Calculated properties

Cr2ZrTiN4 (#25), +0.5% [010] uniaxial strain by GGA-PBE => net magnetic moment μ 0.54 μB per atom
double perovskite Ba2CoWO6, ε_biax = +1.5% in the (001) plane, all other strains zero by GGA-PBE => net magnetic moment μ 0.30 μB per atom [experiment: unstrained Ba2CoWO6 (Fm-3m): saturation moment per atom = 0.21 μB (in a saturating field, 1.6 K, pulsed-field magnetization)]
PbV5Ge6 (#156), with the lattice vectors of PbSi5Ge6 by GGA-PBEsol => net magnetic moment μ 0.05 μB per atom
MnFe3 (#123) by r²SCAN (remark: doubtful: the cell isn't fully relaxed) => net magnetic moment μ 2.73 μB per atom
Fe2CoPtNi4 (#25), +1.5% [010] uniaxial strain by GGA-PBEsol => net magnetic moment μ 1.29 μB per atom
VO2 (#26) by LDA (remark: not the ground state; doubtful: the cell's symmetry or starting geometry may have kept it from a lower structure) => net magnetic moment μ 0.00 μB per atom
Nb2RhCoAl4 (#166), pressure: 12 GPa by LAK => net magnetic moment μ 0.12 μB per atom
GaVS2Se2 (P2/m) by PBE+D3(BJ) => net magnetic moment μ 0.06 μB per atom
Fe2PtCo (#25) by PW91 => net magnetic moment μ 1.81 μB per atom
RuPt2NiSi4 (#6) by r²SCAN => net magnetic moment μ 0.04 μB per atom
Ni3Fe (#59), ε_biax = +3% in the (001) plane, all other strains zero by GGA-PBE => net magnetic moment μ 1.18 μB per atom [experiment: unstrained Ni3Fe (Cu3Au type, Pm-3m): saturation moment per atom = 1.2 μB (0 K, ordered state)]
MgCr4S8 (#160), +4.5% [11-20] uniaxial strain by LDA => net magnetic moment μ 0.77 μB per atom